θ-Ni2Si (P63/mmc): calculated and measured properties

### Lattice constant c
| source | value | notes |
|---|---|---|
| DFT (PBEsol) | 4.914 Å | calculated |
| DFT (PBE) | 4.988 Å | calculated |
| r2SCAN meta-GGA | 4.924 Å | calculated |
| DFT-LDA | 4.874 Å | calculated |
| lab | 4.89 Å | diffraction |
| lab | 4.898 Å | NiAs type |